First-principles data

willemite-II trisilicon tetranitride, +1% biaxial (111) strain at constant perpendicular cell length by PBE (remark: doubtful) -> mean electron mass 0.70 electron masses [experiment: Si3N4 (amorphous): electron mass = 0.5 m_e (film, approximate value)]
PtS4Sn [#164] by optB88-vdW (remark: without LO-TO splitting) -> top optical phonon 338 cm⁻¹
GeSc2SeTe3 [#44], under uniaxial strain of +3% in the [010] direction by LDA -> longest distance from Ge to its first shell of neighbours 3.027 Å, mean transverse strain -0.294 %
Pb3S2Se [P-3m1], -1% biaxial strain in the (0001) plane by WC -> volume 26.8 Å³ per atom
Mo2N3W [#164], +1% (0001) biaxial strain by PBEsol -> strain normal to the (0001) plane -0.574 %
ZnSnN2 [Ima2] by r²SCAN -> volume 16.9 Å³ per atom
Al2Ga4P5Sb [#8], +1.6% biaxial (010) strain at constant perpendicular cell length by vdW-DF-C09 (remark: doubtful) -> mean electron mass 0.15 electron masses
GaTh2 [#140] by r²SCAN+SOC -> energy of formation -0.43 eV per atom
Mo2SSe3 [P3m1] by r²SCAN+rVV10 -> volume 20.0 Å³ per atom
Mo2ReS8Ti [#156], fixed ZrMo2ReS8 cell by LDA (remark: doubtful) -> density of states within about 0.4 eV of the Fermi level 0.308 states/eV per atom
AlGa2P3 [#8] by GFN1-xTB (tight binding) -> energy relative to the Imm2 order 2.696 meV/atom
CoAgMgSb [Pmn21] by MACE-MPA-0 (machine-learned potential) -> energy of formation 0.01 eV per atom
pyrochlore Pb2Ta2O7 [Fd-3m], at 6 GPa by r²SCAN -> mean electron mass 0.93 electron masses
Ba2Hf3O9Sr [#123] by HSE06 -> theoretical band gap 5.16 eV
ordered Ta0.5Nb0.5P [#156] by PET-MAD-S 1.6 (machine-learned potential) -> energy of formation -0.19 eV per atom
Zr2MoSnTe8 [P2/m] by WC -> density of states within about 0.4 eV of the Fermi level 0.547 states/eV per atom, spin polarisation near the Fermi level 11.73 %, largest spin moment on one atom 0.870 μB
GaN (gallium(III) nitride) [#194] by rev-vdW-DF2 -> density 4.397 g/cm³, mean distance to the nearest neighbour 1.849 Å, lattice constant a 3.203 Å, lattice constant c 7.117 Å, mean distance from the Ga site to its 3 nearest neighbours 1.849 Å [experiment: GaN (zincblende, wurtzite): density = 6.1 g/cm³ (300 K)]
C3Nb2TaTi [#160] by r²SCAN+SOC -> density of states within about 0.2 eV of the Fermi level 0.515 states/eV per atom
Ag3Br2F [#164] by RPBE -> energy of formation -0.62 eV per atom
BiF5 (bismuth(V) fluoride) [#87] by LDA (remark: doubtful: it relaxed to a cell whose proportions differ from the given one's by over 8%) -> volume 13.4 Å³ per atom [experiment: volume = 15.26 Å³/atom (diffraction)]
Al2BiO6Ti [#146] by PBE -> net moment 0.10 μB per atom
CGe2Si [#115], -2% (001) biaxial strain by PBEsol -> strain normal to the (001) plane 1.433 %
WAg [R-3m] by PBEsol -> density 15.14 g/cm³, mean distance to the nearest neighbour 2.756 Å, lattice constant a 2.756 Å, lattice constant c 14.59 Å, shortest distance from W to another atom 2.756 Å
HfO6Pb2Zr [#160], +2.4% (11-20) biaxial strain by vdW-DF-cx -> theoretical smallest direct gap 3.012 eV
ordered Sn0.5Si0.5O2 [#65], +2.4% biaxial (010) strain at constant perpendicular cell length by GW (G0W0 from PBE) -> theoretical band gap 3.34 eV
Cu7Ni [#225] by PBEsol -> density of states within about 0.2 eV of the Fermi level 0.321 states/eV per atom
Ba4CaO15Zr5 [#65], +2% uniaxial deformation along [001], cell otherwise fixed by PBE -> mean distance to the nearest neighbour 2.275 Å, shortest distance from Ba to its first shell of neighbours 2.936 Å, longest distance from Ba to its first shell of neighbours 3.104 Å
ordered InP0.6As0.4 [#160] by PET-OMat-S (machine-learned potential) -> volume 27.7 Å³ per atom
Ga3In5P3Sb5 [#6], +2.4% (100) biaxial strain by PET-OMAD-S (machine-learned potential) -> volume 29.3 Å³ per atom
Ce2O6Sn [#164] by PBEsol -> density 7.321 g/cm³, mean distance to the nearest neighbour 2.248 Å, lattice constant a 3.752 Å, lattice constant c 9.210 Å, mean distance from the Sn site to its 8 nearest neighbours 2.236 Å
w-boron nitride [#186], -3% (0001) biaxial strain by PBEsol -> strain normal to the (0001) plane 0.344 %
Bi2O6PbRu [#25] by PBEsol -> energy of formation -0.91 eV per atom